Simulation summary

RuCoCa₂O₆ [P-1, triclinic] by r2SCAN+U -> bulk elastic modulus 170 GPa
AlTiMn₂ [Fm-3m, cubic] by r2SCAN meta-GGA -> bulk elastic modulus 101 GPa
α-germanium telluride [R3m, rhombohedral] by vdW-DF3-opt2 -> bulk elastic modulus 37 GPa; vs experimental value: bulk modulus = 38.7 GPa (rhombohedral, ceramic, 300 K, derived from ultrasonic sound velocities)
calcium nickel nitride (CaNiN) [P4/mmm, tetragonal] by r2SCAN meta-GGA -> bulk elastic modulus 109 GPa
PtCo₂Ti [P4/mmm, tetragonal] by r2SCAN meta-GGA -> bulk elastic modulus 199 GPa
Co₃MoTi₄ [P4/mmm, tetragonal] by r2SCAN meta-GGA -> bulk elastic modulus 163 GPa
AuLaSb₂ [P4/nmm, tetragonal] by BEEF-vdW -> bulk elastic modulus 60 GPa
Sn₂AgSeS₃ [R-3m, rhombohedral] by r2SCAN+rVV10 -> bulk elastic modulus 42 GPa
Zr2Fe7 [C2/m] by r2SCAN meta-GGA -> bulk elastic modulus 141 GPa
HfRuRhSn [I-4m2] by r2SCAN meta-GGA -> bulk elastic modulus 206 GPa
Mn₂C [P-31m, trigonal] by r2SCAN meta-GGA -> bulk elastic modulus 164 GPa
NiCO₅ [P1, triclinic] by r2SCAN+U+rVV10 -> bulk elastic modulus 37 GPa
RhPd2In3 [P4/mmm] by r2SCAN meta-GGA -> bulk elastic modulus 144 GPa
body-centered cubic sodium by AM05 -> bulk elastic modulus 7 GPa; vs experimental value: bulk modulus = 7 GPa
LaVO3 [P21/c] by r2SCAN+U -> bulk elastic modulus 177 GPa
Sn₃AlSc₅ [P6₃/mcm, hexagonal] by r2SCAN meta-GGA -> bulk elastic modulus 77 GPa
paraelectric antimony sulfoiodide by vdW-DF-cx -> bulk elastic modulus 23 GPa
VTbO₃ [P2₁/c, monoclinic] by r2SCAN+U -> bulk elastic modulus 202 GPa
body-centered cubic rubidium by optB86b-vdW -> bulk elastic modulus 3 GPa; vs experimental value: bulk modulus = 2.6 GPa (cubic, 298 K)